First-principles data

Compound	Space group	Theory	Result	expt.
NaCl-type potassium hydride	-	revPBE	length of lattice vector a 5.824 Å	a = 5.71 Å (powder, 300 K)
FeB-type YNi	-	rev-vdW-DF2	length of lattice vector a 7.025 Å; unit cell dimension b 4.162 Å; cell length c 5.401 Å	a = 7.156, b = 4.124, c = 5.515 Å (diffraction, on the paper's own axes)
barium mercury sulfide Ba₂HgS₅	Pnma, orthorhombic	HSE06, corrected for spin-orbit coupling	computed VBM–CBM gap 2.71 eV	-
Nd-Ir compound NdIr₂	Fd3̄m, cubic	DFT-PBE	formation energy per atom -0.70 eV atom⁻¹	formation enthalpy -203 kJ/mol (give or take 0.016, by direct synthesis calorimetry)
calcite-type iron borate	R3̄c, rhombohedral	revPBE	length of lattice vector a 4.688 Å; cell length c 14.832 Å	a = 4.626, c = 14.496 Å (calcite structure)
half-Heusler GdPdBi	-	vdW-DF3-opt2	length of lattice vector a 6.718 Å	a = 6.68 Å (single crystal, XRD on crystal facets)
Cu2CdSiS4	Pmn21	r2SCAN-L	cell volume per atom 19.2 Å³ per atom	volume 19.24 Å³/atom (diffraction)
α-titanium silicon carbide	-	PBE+D3	net spin moment 0.00 μ_B/atom	-
anglesite (lead sulfate)	-	RPBE	electronic contribution to the dielectric constant 3.26	-
Pb2VO2(SeO3)2Cl	P21	DFT-PBE	unit cell dimension b 5.370 Å; cell length c 11.012 Å; angle β between lattice vectors a and c 112.49 deg	a = 8.333, b = 5.317, c = 10.71 Å (single crystal, 293 K, single-crystal X-ray diffraction, on the paper's own axes)
D022 VPt₃	-	DFT-r2SCAN	length of lattice vector a 3.860 Å; cell length c 7.914 Å	a = 3.86 Å (TiAl3 type (DO22))
Bi₂Hg₃S₂Cl₈	C2/m, monoclinic	revPBE	length of lattice vector a 13.415 Å; unit cell dimension b 7.765 Å; cell length c 9.837 Å; angle β between lattice vectors a and c 114.42 deg	a = 12.938, b = 7.383, c = 9.261 Å (on the paper's own axes)